HfZrTi2O8 in No. 38 was studied in HSE06 hybrid DFT, where its theoretical minimum direct energy gap equals 3.909 eV.

Within HSE06@PBE, ordered Al0.25In0.75P in No. 215 (+2% uniaxial deformation along [110]) is found to have a theoretical minimum direct energy gap of 1.858 eV. As measured, Al0.25In0.75P (alloy, P63mc) has a band gap of 2.05 eV (nanostructure, 300 K, cathodoluminescence).